Task: estimate the DFT (LDA) result for Rb4Ca3CdCl12 (Im-3m) (-0.75% uniaxial strain along [001]).
Answer: crystal density 2.988 g/cc, nearest-neighbor distance averaged over all atoms 2.788 Å, shortest bond length from Cd to its first coordination sphere 2.537 Å, longest Cd–neighbour distance in the first coordination sphere 2.562 Å and mean ε<sub>trans</sub> 0.120 %

Q: What does PBE+D3(BJ) give for TaWSe2Te2 (P-6m2)?
A: The crystal density is 9.640 g/cc, the nearest-neighbor distance averaged over all atoms is 2.668 Å, the a is 3.386 Å, the c-axis lattice parameter is 13.49 Å and the mean bond length between the W site and its 6 nearest neighbours is 2.556 Å.

Q: What does DFT-PBE give for cubic ZnSn<sub>3</sub>O<sub>4</sub> (No. 221)?
A: The crystal density is 6.553 g/cc, the nearest-neighbor distance averaged over all atoms is 2.487 Å, the a is 4.974 Å and the mean bond length between the Sn site and its 6 nearest neighbours is 2.487 Å.

Q: What does DFT-PBE give for cubic Zn<sub>4</sub>MgO<sub>8</sub> (No. 216)?
A: The crystal density is 4.455 g/cc, the nearest-neighbor distance averaged over all atoms is 2.014 Å, the a is 8.513 Å and the mean bond length between the Zn site and its 6 nearest neighbours is 2.031 Å.

Q: What does DFT-PBEsol give for cubic ZnCuZr<sub>6</sub> (No. 200)?
A: The crystal density is 7.180 g/cc, the nearest-neighbor distance averaged over all atoms is 2.761 Å, the a is 5.388 Å and the mean bond length between the Cu site and its 12 nearest neighbours is 3.008 Å.

Task: estimate the DFT-r2SCAN result for rutile GeO<sub>2</sub>.
Answer: crystal density 6.196 g/cc, nearest-neighbor distance averaged over all atoms 1.881 Å, a 4.414 Å, c-axis lattice parameter 2.878 Å and mean bond length between the Ge site and its 6 nearest neighbours 1.891 Å
In the lab, GeO2 (P42/mnm) shows a density of 6.286 g/cm³ (rutile, 293 K, X-ray) and a = 4.397, c = 2.862 Å (diffraction).

Task: estimate the DFT-PBEsol result for rhombohedral TiMo<sub>3</sub>N<sub>4</sub> (No. 166).
Answer: crystal density 8.379 g/cc, nearest-neighbor distance averaged over all atoms 2.116 Å, a 2.919 Å, c-axis lattice parameter 31.57 Å and mean bond length between the Mo site and its 6 nearest neighbours 2.166 Å

Q: What does DFT-r2SCAN give for hexagonal WS<sub>3</sub> (No. 191)?
A: The crystal density is 4.214 g/cc, the nearest-neighbor distance averaged over all atoms is 2.335 Å, the a is 9.059 Å, the c-axis lattice parameter is 4.657 Å and the mean bond length between the S site and its 2 nearest neighbours is 2.337 Å.

Q: What does DFT-PBEsol give for rhombohedral SnHgMgGeO<sub>6</sub> (No. 146)?
A: The crystal density is 7.451 g/cc, the nearest-neighbor distance averaged over all atoms is 1.981 Å, the a is 5.259 Å, the c-axis lattice parameter is 14.30 Å and the mean bond length between the Hg site and its 6 nearest neighbours is 2.411 Å.

Task: estimate the DFT-PBEsol result for trigonal TiSiO<sub>4</sub> (No. 164).
Answer: crystal density 1.917 g/cc, nearest-neighbor distance averaged over all atoms 1.688 Å, a 5.433 Å, c-axis lattice parameter 9.484 Å and mean bond length between the Ti site and its 4 nearest neighbours 1.779 Å

Task: estimate the DFT-PBEsol result for In2Te5 (I4/m).
Answer: crystal density 6.202 g/cc, nearest-neighbor distance averaged over all atoms 2.856 Å, a 7.983 Å, c-axis lattice parameter 7.290 Å and mean bond length between the In site and its 4 nearest neighbours 2.829 Å

Q: What does DFT-PBEsol give for hexagonal CdF<sub>2</sub> (No. 180)?
A: The crystal density is 2.635 g/cc, the nearest-neighbor distance averaged over all atoms is 2.116 Å, the a is 6.672 Å, the c-axis lattice parameter is 7.378 Å and the mean bond length between the Cd site and its 4 nearest neighbours is 2.116 Å.
Experimentally, CdF2 (CaF2 type, Fm-3m) has a density of 6.351 g/cm³ (powder, 303 K, X-ray diffraction).

Q: What does DFT-r2SCAN give for trigonal GeNbCSn (No. 156)?
A: The crystal density is 6.621 g/cc, the nearest-neighbor distance averaged over all atoms is 2.223 Å, the a is 3.384 Å, the c-axis lattice parameter is 7.494 Å and the mean first-shell distance ⟨R⟩ for the Nb site is 2.036 Å.

Task: estimate the DFT-PBEsol result for ZrCrN2 (P4/mmm).
Answer: crystal density 6.743 g/cc, nearest-neighbor distance averaged over all atoms 2.177 Å, a 3.112 Å, c-axis lattice parameter 4.355 Å and mean bond length between the Cr site and its 6 nearest neighbours 2.193 Å

Task: estimate the DFT-PBEsol result for LaGa2 (P6/mmm).
Answer: crystal density 6.620 g/cc, nearest-neighbor distance averaged over all atoms 2.755 Å, a 4.295 Å, c-axis lattice parameter 4.371 Å and mean bond length between the Ga site and its 3 nearest neighbours 2.480 Å
Experimentally, it has a = 4.32, c = 4.416 Å (AlB2 type).

Q: What does DFT-PBE give for tetragonal NbAs (No. 109)?
A: The crystal density is 7.843 g/cc, the nearest-neighbor distance averaged over all atoms is 2.633 Å, the a is 3.477 Å, the c-axis lattice parameter is 11.76 Å and the mean bond length between the As site and its 6 nearest neighbours is 2.638 Å.
In the lab, NbAs (I41md) shows a density of 7.93 g/cm³ (tetragonal) and a = 3.454, c = 11.684 Å (tetragonal, powder, 300 K, synchrotron XRD).

Task: estimate the DFT-r2SCAN result for monoclinic AlCuAg<sub>2</sub> (No. 10).
Answer: crystal density 8.372 g/cc and nearest-neighbor distance averaged over all atoms 2.625 Å

Task: estimate the DFT (LDA) result for Ni.
Answer: crystal density 9.714 g/cc, nearest-neighbor distance averaged over all atoms 2.421 Å, a 3.424 Å and mean bond length between the Ni site and its 12 nearest neighbours 2.421 Å
Experimentally, it has a density of 8.902 g/cm³ (99.95% pure) and a = 3.524 Å (fcc).

Task: estimate the DFT-r2SCAN result for tetragonal InS (No. 140).
Answer: crystal density 4.758 g/cc, nearest-neighbor distance averaged over all atoms 2.697 Å, a 7.877 Å, c-axis lattice parameter 6.609 Å and mean bond length between the S site and its 2 nearest neighbours 2.494 Å
Measurements on InS (Pnnm) find a density of 5.18 g/cm³.

Q: What does DFT-PBEsol give for tetragonal Cd<sub>4</sub>AgRh (No. 139)?
A: The crystal density is 8.599 g/cc, the nearest-neighbor distance averaged over all atoms is 2.755 Å, the a is 6.611 Å, the c-axis lattice parameter is 5.836 Å and the mean bond length between the Ag site and its 10 nearest neighbours is 2.788 Å.

Q: What does DFT-PBEsol give for tetragonal ZrPbO<sub>2</sub>Se (No. 123)?
A: The crystal density is 7.323 g/cc, the nearest-neighbor distance averaged over all atoms is 2.369 Å, the a is 4.137 Å, the c-axis lattice parameter is 5.424 Å and the mean bond length between the Pb site and its 4 nearest neighbours is 2.925 Å.

Q: What does DFT-PBEsol give for half-Heusler LuNiBi (F-43m)?
A: The crystal density is 11.73 g/cc, the nearest-neighbor distance averaged over all atoms is 2.730 Å, the a is 6.304 Å and the mean bond length between the Bi site and its 4 nearest neighbours is 2.730 Å.
When LuNiBi (F-43m) is measured, a = 6.335 Å (polycrystal, powder X-ray diffraction).

Q: What does DFT-PBEsol give for GaSb?
A: The crystal density is 5.571 g/cc, the nearest-neighbor distance averaged over all atoms is 2.647 Å, the a is 6.112 Å and the mean bond length between the Ga site and its 4 nearest neighbours is 2.647 Å.
Measurements on GaSb (F-43m) find a density of 5.61 g/cm³ (300 K) and a = 6.1 Å (cubic).

Task: estimate the DFT-PBEsol result for rhombohedral NiCo (No. 166).
Answer: crystal density 9.437 g/cc, nearest-neighbor distance averaged over all atoms 2.439 Å, a 2.439 Å, c-axis lattice parameter 12.05 Å and shortest Ni nearest-neighbor distance 2.439 Å